| Crystal | Space group | Case | Functional | Remark | Result | observed |
|---|---|---|---|---|---|---|
| 2H-NbSe2 | - | applied [1-100]–[0001] shear of +1.5% | HISS | - | calculated band gap 0.00 eV | unstrained NbSe2 (P63/mmc): band gap = 0 eV (a metal, no gap) |
| hexagonal PdLaTe | P-6m2 | - | rev-vdW-DF2 | - | density of states within about 0.2 eV of the Fermi level 0.795 states/eV per atom; mean Fermi velocity 3.407 10⁵ m/s; shear modulus (Hill average) 35.77 GPa; Young's modulus (Hill average) 93.45 GPa; elastic constant C11 144.8 GPa; elastic constant C12 83.52 GPa | - |
| orthorhombic Sc3La | Cmmm | - | DFT-r2SCAN | - | density of states within about 0.2 eV of the Fermi level 1.482 states/eV per atom; shear modulus (Hill average) 25.42 GPa; Young's modulus (Hill average) 63.43 GPa; Drude plasma energy (mean over directions) 3.110 eV; resistivity times mean free path, ρλ (mean over directions) 13.19 10⁻¹⁶ Ω m²; Poisson's ratio (Hill average) 0.248 | - |
| tetragonal Sn3ZnSr | I4mm | - | DFT-PBEsol | - | density 6.265 g/cm³; mean distance to the nearest neighbour 2.875 Å; lattice constant a 5.084 Å; lattice constant c 10.44 Å; mean distance from the Zn site to its 5 nearest neighbours 2.721 Å | - |
| rhombohedral Y6PO12 | R-3 | - | DFT (LDA) | - | volume 12.2 Å³ per atom | - |
| TaPtAl | Imma | - | PET-OMat-S (machine-learned potential) | - | volume 15.8 Å³ per atom | - |
| ScAl4N5 | I4/m | - | DFT-r2SCAN | without LO-TO splitting | highest zone-center phonon frequency 747 cm⁻¹ | - |
| tetragonal HgZn2LaSi | I4mm | - | DFT-r2SCAN | - | lowest optical phonon at the zone centre (negative if imaginary) 61.80 cm⁻¹ | - |